## Na2HCl (R-3m), (10-10) biaxial strain, ε = -0.5%
HSE06@PBE results
calculated direct band gap: 5.100 eV

## gamma-germanium nitride
PBE+D3(BJ) results
calculated direct band gap: 1.917 eV

## NiPtCoFe (Pmm2), -1.6% uniaxial deformation along [010]
EAM (force field) results
V/N: 12 Å^3/atom

## Mo4ZrHfN6 (C2/m)
r2SCAN results
DOS near EF (about ±0.4 eV): 0.449 states/eV per atom

## Al4P3As (Amm2), -3.6% biaxial strain in the (001) plane
PET-OMat-S (machine-learned potential) results
minimum optical phonon frequency ω_min at the Γ point (imaginary modes negative): 69.29 cm^-1

## NaBaV2O6 (P4/mmm)
r2SCAN results
maximum site-projected spin moment: 0.630 Bohr magnetons

## Fe3CdSn (R3m), -0.75% biaxial strain in the (0001) plane
PBE results
DOS near EF (about ±0.2 eV): 0.937 states/eV per atom
spin polarisation near the Fermi level: -43.86 %
maximum site-projected spin moment: 2.256 Bohr magnetons
strain-induced change in total energy: 1.440 meV per atom
direction-averaged in-plane stress σip (positive for tension): -1.593 GPa

## ScSbSe3, 2D slab
PBEsol results
ionization potential: 5.5 eV

## NiIr3Si8 (Pmmm)
PBE results
formation enthalpy: -0.5 eV per atom

## PbVCSn (P3m1), using the PbSiCSn cell parameters
PBE results
net magnetic moment μ: 0.3 μ_B/atom

## AlGa2N3 (P3m1), P3m1 ordered phase, 33% dissimilar pairs
GW (G0W0@PBEsol) results
calculated direct band gap: 3.777 eV
experimental value: AlGa2N3 (alloy, P63mc): band gap 4.09 eV (film, photoluminescence peak)

## VZrSi4 (F222)
PBEsol results
formation enthalpy: -0.5 eV per atom